According to PBEsol, GdAgO2 [R-3m, #166] has a cell volume per atom of 17 Å³ per atom.
At the PET-MAD-S 1.6 (machine-learned potential) level, WAl5 [R32] shows a cell volume per atom of 15 Å³ per atom.
Measurements on MgS (Fm-3m) find a volume of 17.61 Å³/atom (diffraction). At the revTPSS level, MgS [R3m] shows a cell volume per atom of 23 Å³ per atom.
When HgMoO4 (C2/c) is measured, the volume is 13.58 Å³/atom (diffraction). According to r2SCAN+SOC, HgMoO4 [C2/c] has a cell volume per atom of 14 Å³ per atom.
As measured, ZnS (16-layer polytype, P63mc) at ambient pressure has a volume of 19.78 Å³/atom (diffraction). At the LDA level, 6H-ZnS [P6_3mc, #186] (P = 4.5 GPa) shows a cell volume per atom of 18 Å³ per atom.
At the r²SCAN level, LiFeHf2O6 [R3, #146] shows a cell volume per atom of 11 Å³ per atom.
At the MACE-MPA-0 (machine-learned potential) level, CuSn4 [Ccce, #68] shows a cell volume per atom of 25 Å³ per atom.
Measurements on CuBiS2 (Pnma) find a volume of 21.85 Å³/atom (diffraction). At the r²SCAN level, CuBiS2 [I-42d, #122] shows a cell volume per atom of 24 Å³ per atom.
According to PET-OMAD-S+D3(BJ) (machine-learned potential), GaBP2 [P3m1, #156] ((0001) in-plane biaxial strain of -3%) has a cell volume per atom of 14 Å³ per atom.
According to PET-OMAD-S (machine-learned potential), Ca4MgCdPd4 [C2/m, #12] has a cell volume per atom of 22 Å³ per atom.
According to PET-OMAD-S (machine-learned potential), ordered In0.75Al0.25Sb [R3m, #160] has a cell volume per atom of 33 Å³ per atom.
At the PBEsol level, CsRb2WO3F3 [R3, #146] shows a cell volume per atom of 19 Å³ per atom.